Q: What does optB88-vdW give for Sn2CGe in R3m, No. 160 ((10-10) biaxial strain, ε = -1.5%)?
A: The calculated band gap Eg is 0.00 eV.

Q: What does LDA give for ordered CaZr0.5Ti0.5O3 in Fm-3m, No. 225?
A: The calculated band gap Eg is 2.38 eV.

Q: What does LDA (VWN) give for rutile TiO2 ([100] axis strained uniaxially by -1%)?
A: The calculated band gap Eg is 1.82 eV.
As measured, unstrained TiO2 (rutile, P42/mnm) has a band gap of 2.9 eV (indirect).

Q: What does GW (G0W0 from PBE) give for alpha-MgCl2 in R-3m, No. 166 ((0001) plane strained biaxially by +3%, remaining dimensions unchanged)?
A: The calculated band gap Eg is 7.79 eV.
In experiments on unstrained MgCl2 (R-3m), the band gap is 7.5 eV (estimated from Cl K X-ray emission and absorption spectra).

Task: estimate the r2SCAN result for Co3NiGe4 in R3, No. 146 ((0001) plane strained biaxially by +1.6%, remaining dimensions unchanged).
Answer: calculated band gap Eg 0.00 eV

Q: What does GW (G0W0 from PBE) give for RbCdF3 in Pm-3m, No. 221 ((110) biaxial strain, ε = -2.25%)?
A: The calculated band gap Eg is 5.96 eV.

Task: estimate the RPBE result for a 2D form of NbMoTe4.
Answer: calculated band gap Eg 0.00 eV

Q: What does HSE06@PBE give for LiInO2 in I41/amd (at 5 GPa)?
A: The calculated band gap Eg is 3.50 eV.
When LiInO2 (I41/amd) is measured, the optical gap is 4.0 eV (from a Tauc plot, at an unstated temperature, by diffuse reflectance, on a powder).

Q: What does PBEsol+SOC give for Ta in Im-3m (+3% biaxial strain in the (110) plane)?
A: The calculated band gap Eg is 0.00 eV.
Experimentally, unstrained Ta (Im-3m) has a band gap of 0 eV (a metal, no gap).

Task: estimate the r²SCAN+rVV10 result for SbB2N3 in Fmm2, No. 42.
Answer: calculated band gap Eg 0.00 eV

Task: estimate the PBE result for CaPbHf2O6 in P4/mmm, No. 123.
Answer: calculated band gap Eg 3.09 eV

Q: What does GW (G0W0 from LDA) give for cubic BaTiO3 in Pm-3m, No. 221 ((001) biaxial strain, ε = -0.75%)?
A: The calculated band gap Eg is 3.13 eV.
Measurements on unstrained BaTiO3 (Pm-3m) find a band gap of 3.41 eV (thermal gap from high-temperature equilibrium conductivity (above 600 C), conductivity minimum vs PO2).